DFT results

WMo3 in P2/m; PBEsol; lattice constant a: 2.720 Å; lattice constant b: 4.433 Å; lattice constant c: 5.202 Å; density: 12.68 g/cm³; mean distance to the nearest neighbour: 2.714 Å; β of the conventional cell: 100.1 °
B5P3As2 in R3m, -3% uniaxial strain along [0001]; PBEsol (remark: without LO-TO splitting); top optical phonon: 834 cm-1
AsAlN₂ in #156; PET-OMat-S+D3(BJ) (machine-learned potential); energy of formation: -0.3 eV/atom
W₂LiNaO₄ in #12; PET-OMat-S (machine-learned potential); bulk modulus: 101 GPa
β-tridymite SiO₂; HSE06; computed smallest direct gap: 7.153 eV; vs experiment: SiO2 (P42/mnm): optical gap = 8.75 eV (single crystal, 290 K, optical absorption threshold)
Bi₂FeCr in #164; PBEsol; net moment: 1.1 μB/atom
Ni₆Pt₃Fe₂Mn in #25, biaxial ε_∥ = +1.2%, (100) plane; LAK; density of states within about 0.4 eV of the Fermi level: 0.428 states/eV per atom; spin polarisation near the Fermi level: -36.74 %; largest spin moment on one atom: 3.847 μB
Ti3SiO8 in C2/m; GFN1-xTB (tight binding); computed smallest direct gap: 1.484 eV
hcp Sc in P63/mmc, +2.25% biaxial strain in the (10-10) plane; PBEsol; volume: 24 Å³/atom; vs experiment: unstrained Sc (P63/mmc): volume = 24.81 Å³/atom (diffraction)
HfWSi4 in Amm2; PET-OMat-S (machine-learned potential); bulk modulus: 151 GPa
CdMg in #156, biaxial ε_∥ = +1.5%, (0001) plane; WC (remark: doubtful: the k-mesh, or the interpolation on it, may be too coarse); density of states within about 0.2 eV of the Fermi level: 0.414 states/eV per atom
Pt₂STe, atomically thin sheet; LDA; computed band gap: 0.0 eV
CoH in Fm-3m; PBEsol; volume: 6 Å³/atom
Janus SnSSe in P3m1; LDA; elastic constant C33: 40.18 GPa; elastic constant C44: 14.87 GPa
GaTlSSe, atomically thin sheet; PBE; mean in-plane Young's modulus of the sheet: 47.85 N/m
Zn₅STe₄ in #160; LDA; mean electron mass: 0.12 m_e
Nb2SiAs in P63/mmc; TPSS; density of states within about 0.2 eV of the Fermi level: 0.417 states/eV per atom
W₂CdMgO₆ in #146; PBE; energy of formation: -1.7 eV/atom
GaIn₃N₄ in #6; PBEsol; volume: 14 Å³/atom
Sn₂CuAg₅ in #25, [010], [100] shear strain component = +2.25%; PBE; computed band gap: 0.0 eV
Ni₅CoFe₂ in #47; SevenNet-0 (machine-learned potential); lowest optical phonon at the zone centre (negative if imaginary): 127.1 cm⁻¹
In₈AuCuMn₂ in #89; PW91; net moment: 0.0 μB/atom
Al₄P₃As in #38, +1.2% [010] uniaxial strain; PBEsol; computed smallest direct gap: 1.250 eV
CoPtFe₂ in #47, at the lattice parameters of Fe₂PtPd; r2SCAN; net moment: 2.1 μB/atom